First-principles data

r²SCAN gives YbNiZnSi2 (I-4m2) a lowest principal value of ρe-ph at 300 K from the r2SCAN functional of 9.62 μΩ cm, a resistivity ratio of the least conductive to the most conductive direction at the r2SCAN level of 1.17, a phonon-limited resistivity at 77 K from the Ziman formula (r2SCAN) of 1.51 μΩ cm, a temperature coefficient of resistivity (TCR) due to electron-phonon scattering at 300 K, calculated with r2SCAN of 0.38 % per K, a Drude transport lifetime τtr at T = 300 K of 26.7 fs and a r2SCAN plasma frequency of 4.15 eV.
r²SCAN predicts that Sc2NS (#194) has a lowest principal value of ρe-ph at 300 K from the r2SCAN functional of 19.51 μΩ cm, a resistivity ratio of the least conductive to the most conductive direction at the r2SCAN level of 8.47, an electron-phonon resistivity at 77 K in the Ziman approximation of 1.40 μΩ cm, a temperature coefficient of resistivity (TCR) due to electron-phonon scattering at 300 K, calculated with r2SCAN of 0.45 % per K, a Drude mean free time of electrons at 300 K from the r2SCAN functional of 12.0 fs and a r2SCAN plasma frequency of 3.84 eV.
r²SCAN gives In4IrCa (#51) a lowest principal value of ρe-ph at 300 K from the r2SCAN functional of 13.56 μΩ cm.
r²SCAN predicts that ordered Hf0.5Ti0.5Os (#123) has a lowest principal value of ρe-ph at 300 K from the r2SCAN functional of 4.42 μΩ cm, a resistivity ratio of the least conductive to the most conductive direction at the r2SCAN level of 1.06, a phonon-limited resistivity at 77 K from the Ziman formula (r2SCAN) of 0.56 μΩ cm, a temperature coefficient of resistivity (TCR) due to electron-phonon scattering at 300 K, calculated with r2SCAN of 0.379 % per K, a Drude transport lifetime τtr at T = 300 K of 67.4 fs and a r2SCAN plasma frequency of 4.01 eV.
r²SCAN gives KRh2B2 (I4/mmm) a lowest principal value of ρe-ph at 300 K from the r2SCAN functional of 14.44 μΩ cm, a resistivity ratio of the least conductive to the most conductive direction at the r2SCAN level of 12.79, an electron-phonon resistivity at 77 K in the Ziman approximation of 2.33 μΩ cm, a temperature coefficient of resistivity (TCR) due to electron-phonon scattering at 300 K, calculated with r2SCAN of 0.42 % per K, a Drude mean free time of electrons at 300 K from the r2SCAN functional of 15.2 fs and a r2SCAN plasma frequency of 3.93 eV.
r²SCAN gives ordered Sr0.5Ca0.5Cu (#187) a lowest principal value of ρe-ph at 300 K from the r2SCAN functional of 11.87 μΩ cm, a resistivity ratio of the least conductive to the most conductive direction at the r2SCAN level of 1.05, a phonon-limited resistivity at 77 K from the Ziman formula (r2SCAN) of 2.31 μΩ cm, a temperature coefficient of resistivity (TCR) due to electron-phonon scattering at 300 K, calculated with r2SCAN of 0.35 % per K, a Drude mean free time of electrons at 300 K from the r2SCAN functional of 24.0 fs and a r2SCAN plasma frequency of 4.11 eV.
r²SCAN gives ThP (#225) a lowest principal value of ρe-ph at 300 K from the r2SCAN functional of 14.00 μΩ cm, a resistivity ratio of the least conductive to the most conductive direction at the r2SCAN level of 1, a phonon-limited resistivity at 77 K from the Ziman formula (r2SCAN) of 2.32 μΩ cm, a temperature coefficient of resistivity (TCR) due to electron-phonon scattering at 300 K, calculated with r2SCAN of 0.36 % per K, a Drude mean free time of electrons at 300 K from the r2SCAN functional of 10.9 fs and a r2SCAN plasma frequency of 5.66 eV.
r²SCAN predicts that tetragonal TiH2 has a lowest principal value of ρe-ph at 300 K from the r2SCAN functional of 21.79 μΩ cm, a resistivity ratio of the least conductive to the most conductive direction at the r2SCAN level of 1.09, an electron-phonon resistivity at 77 K in the Ziman approximation of 3.21 μΩ cm, a temperature coefficient of resistivity (TCR) due to electron-phonon scattering at 300 K, calculated with r2SCAN of 0.391 % per K, a Drude mean free time of electrons at 300 K from the r2SCAN functional of 20.0 fs and a r2SCAN plasma frequency of 3.26 eV.
r²SCAN gives NaCo2P2 (I4/mmm) a lowest principal value of ρe-ph at 300 K from the r2SCAN functional of 14.97 μΩ cm, a resistivity ratio of the least conductive to the most conductive direction at the r2SCAN level of 5.94, a phonon-limited resistivity at 77 K from the Ziman formula (r2SCAN) of 2.50 μΩ cm, a temperature coefficient of resistivity (TCR) due to electron-phonon scattering at 300 K, calculated with r2SCAN of 0.39 % per K, a Drude mean free time of electrons at 300 K from the r2SCAN functional of 18.6 fs and a r2SCAN plasma frequency of 3.57 eV.
r²SCAN predicts that fluorite-type Al2Cu has a lowest principal value of ρe-ph at 300 K from the r2SCAN functional of 4.02 μΩ cm, a resistivity ratio of the least conductive to the most conductive direction at the r2SCAN level of 1, a phonon-limited resistivity at 77 K from the Ziman formula (r2SCAN) of 0.36 μΩ cm, a phonon-limited TCR at 300 K of 0.405 % per K, a Drude mean free time of electrons at 300 K from the r2SCAN functional of 18.2 fs and a r2SCAN plasma frequency of 8.17 eV.
r²SCAN gives B1 LaSe a lowest principal value of ρe-ph at 300 K from the r2SCAN functional of 22.08 μΩ cm, a resistivity ratio of the least conductive to the most conductive direction at the r2SCAN level of 1, a phonon-limited resistivity at 77 K from the Ziman formula (r2SCAN) of 4.45 μΩ cm, a temperature coefficient of resistivity (TCR) due to electron-phonon scattering at 300 K, calculated with r2SCAN of 0.35 % per K, a Drude mean free time of electrons at 300 K from the r2SCAN functional of 7.4 fs and a r2SCAN plasma frequency of 5.47 eV.
r²SCAN gives AuCu3-type In3Sc (#221) a lowest principal value of ρe-ph at 300 K from the r2SCAN functional of 15.17 μΩ cm, a resistivity ratio of the least conductive to the most conductive direction at the r2SCAN level of 1, a phonon-limited resistivity at 77 K from the Ziman formula (r2SCAN) of 2.77 μΩ cm, a temperature coefficient of resistivity (TCR) due to electron-phonon scattering at 300 K, calculated with r2SCAN of 0.35 % per K, a Drude mean free time of electrons at 300 K from the r2SCAN functional of 8.2 fs and a r2SCAN plasma frequency of 6.27 eV.
r²SCAN gives Cd3Na (#221) a lowest principal value of ρe-ph at 300 K from the r2SCAN functional of 10.42 μΩ cm, a resistivity ratio of the least conductive to the most conductive direction at the r2SCAN level of 1, a phonon-limited resistivity at 77 K from the Ziman formula (r2SCAN) of 2.42 μΩ cm, a temperature coefficient of resistivity (TCR) due to electron-phonon scattering at 300 K, calculated with r2SCAN of 0.34 % per K, a Drude mean free time of electrons at 300 K from the r2SCAN functional of 7.0 fs and a r2SCAN plasma frequency of 8.20 eV.
r²SCAN predicts that C49 HfSi2 (#63) has a lowest principal value of ρe-ph at 300 K from the r2SCAN functional of 12.09 μΩ cm, a resistivity ratio of the least conductive to the most conductive direction at the r2SCAN level of 3.06, a phonon-limited resistivity at 77 K from the Ziman formula (r2SCAN) of 1.77 μΩ cm, a temperature coefficient of resistivity (TCR) due to electron-phonon scattering at 300 K, calculated with r2SCAN of 0.402 % per K, a Drude mean free time of electrons at 300 K from the r2SCAN functional of 18.5 fs and a r2SCAN plasma frequency of 3.97 eV. In experiments on HfSi2 (Cmcm), the plasma energy is 1.5 eV (Drude parameters from optical data collated by Nava et al.).
r²SCAN predicts that rock-salt YP (Fm-3m) has a lowest principal value of ρe-ph at 300 K from the r2SCAN functional of 34.57 μΩ cm, a resistivity ratio of the least conductive to the most conductive direction at the r2SCAN level of 1, an electron-phonon resistivity at 77 K in the Ziman approximation of 2.63 μΩ cm, a temperature coefficient of resistivity (TCR) due to electron-phonon scattering at 300 K, calculated with r2SCAN of 0.41 % per K, a Drude mean free time of electrons at 300 K from the r2SCAN functional of 49.6 fs and a r2SCAN plasma frequency of 1.69 eV.
r²SCAN gives Ni2La2Br (#40) a lowest principal value of ρe-ph at 300 K from the r2SCAN functional of 82.64 μΩ cm, a resistivity ratio of the least conductive to the most conductive direction at the r2SCAN level of 18.15, a phonon-limited resistivity at 77 K from the Ziman formula (r2SCAN) of 26.95 μΩ cm, a temperature coefficient of resistivity (TCR) due to electron-phonon scattering at 300 K, calculated with r2SCAN of 0.349 % per K, a Drude mean free time of electrons at 300 K from the r2SCAN functional of 11.4 fs and a r2SCAN plasma frequency of 1.78 eV.